strontium dioxide (SrO2) (I4/mmm), Sr-site K / the study of a defect (r²SCAN, against HSE06's band edges) / formation energy of the defect with the Fermi level at mid-gap, under growth conditions that favour it: -0.78 eV
Ba15SrCu32O32 (I-4m2) / HSE06 / V/N: 16.6 A^3/atom
InAlTe3 (Cc), (010) surface / r2SCAN / specific surface energy: 0.33 J/m2
Mg8V5O16 (P-1) / r²SCAN+U / V/N: 10.2 A^3/atom
LiGe3P3 (Pmc21) / r2SCAN / V/N: 20.7 A^3/atom
SrMg5 (P6/mmm), (11-21) surface / r²SCAN+rVV10 / workfunction: 3.50 eV
NaLiCdO2 (C2/m) / r2SCAN / bulk modulus K: 74 GPa
ZrMoN (P4/nmm), (001) surface, slab: large / r2SCAN / Ead of O using r²SCAN: 0.38 eV / E_ads of OH (r2SCAN): -0.82 eV / r²SCAN adsorption energy difference ΔE_O − ΔE_OH: 1.20 eV
Zr8Ge7WO32 (I-4) / HSE06 (remark: the magnetic order is undecided) / maximum atomic magnetic moment μ_max: 0.80 Bohr magnetons / magnetization: 0.05 T
ScNi4Au (F-43m) / r2SCAN / minimum anti-site pair energy: 1.01 eV
ordered Mg0.5Cd0.5Te (P-4m2) / r²SCAN+rVV10 / theoretical density: 4.79 g/cm³ / E_hull (compound itself excluded from the hull): 3 meV atom⁻¹ / cohesive energy (E_coh): 2.81 eV per atom
zirconium diphosphide (ZrP2) (Pnma) / r²SCAN+rVV10 / total magnetic moment per atom: 0.00 μB/atom
HfRuSi (Ima2), (101) surface / r2SCAN / specific surface energy: 2.20 J/m2
ordered Mg0.75Zn0.25Se (Pmn21) / r²SCAN+rVV10 / theoretical density: 3.76 g/cm³ / E_hull (compound itself excluded from the hull): 22 meV atom⁻¹ / cohesive energy (E_coh): 3.53 eV per atom
ScNiB4 (Pbam) / r2SCAN / V/N: 8.7 A^3/atom [experiment: volume 8.84 Å³/atom (diffraction)]
Ba6ZrO8 (Fm-3m), missing O atom / the study of a defect in DD-RSH-CAM (with r²SCAN's lattice and size correction) / distance of the deepest charge transition level from the closer band edge, calculated with DD-RSH-CAM: 1.69 eV / donor ionization energy of the anion vacancy relative to the conduction band edge from DD-RSH-CAM: 0.65 eV
BiSc4Te3 (I4/mmm), (100) surface / r²SCAN+rVV10 / specific surface energy: 0.58 J/m2
2H-tungsten(IV) sulfide / r²SCAN+rVV10 / bulk modulus K: 60 GPa [experiment: bulk modulus 61 GPa]
Bi7RhBr8 (P21/c), (010) surface / r²SCAN+rVV10 / specific surface energy: 0.15 J/m2
LiTh2Si2 (P4/mbm) / r2SCAN / total magnetic moment per atom: 0.00 μB/atom
ordered GaSb0.25As0.75 (P-43m), Al interstitial defect / the study of a defect (r²SCAN+rVV10, against HSE06's band edges) / formation energy of the defect with the Fermi level at mid-gap, under growth conditions that favour it: 2.99 eV / interstitial formation energy at mid-gap (elemental reference): 2.66 eV
CuScS2 (P3m1), (10-12) surface / r²SCAN+rVV10 / electron affinity (semilocal DFT): 4.00 eV / ionisation energy I at the semilocal level: 5.06 eV
Ti3TlN (Pm-3m), (100) surface / r2SCAN (remark: on the Ti2N side of (100), with the saddle 0.46 eV below the gas) / r2SCAN E_act for surface dissociation of H2O (gas-phase initial state): 0.00 eV
Ca4Bi2O9 (P-3c1) / HSE06 / calculated smallest valence-to-conduction band separation at the same k-point: 3.21 eV / calculated band gap with SOC: 3.18 eV
Zn2PN3 (Cmc21) / r²SCAN+rVV10 / theoretical density: 5.44 g/cm³ / E_hull (compound itself excluded from the hull): -207 meV atom⁻¹ / cohesive energy (E_coh): 4.15 eV per atom
La4Ga2O (I4/mmm) / r²SCAN+rVV10 / total magnetic moment per atom: 0.00 μB/atom
Zr2TiC3 (P-3m1) / r2SCAN / elongation of the equilibrium crystal habit: 1 / particle flatness (Wulff model): 1 / percentage of total facet area from the dominant form in the equilibrium morphology: 100 % / area-weighted mean surface energy from the Wulff construction: 1.67 J/m2 / formation energy E_f of 5 nm NPs: -0.751 eV per atom / sphericity of the equilibrium crystal shape: 0.81
scheelite-type scandium orthovanadate, start: r²SCAN / G0W0@r²SCAN / minimum direct gap from r²SCAN-based G₀W₀: 4.11 eV / r2SCAN-based G0W0 direct–fundamental gap difference: 0.00 eV [experiment: ScVO4 (I41/amd): optical gap 3.49 eV (77 K, lowest band of the luminescence excitation spectrum)]
HgZnGe2As4 (I-4) / r2SCAN / bulk modulus K: 65 GPa
ordered AgI0.8Cl0.2 (R3m) / HSE06 / calculated electronic band gap: 2.21 eV
Sc3Se2S (Immm) / r2SCAN / enthalpy of formation: -1.91 eV per atom
Pt3Sn2Sb4 (Pm) / PBEsol / enthalpy of formation: -0.47 eV per atom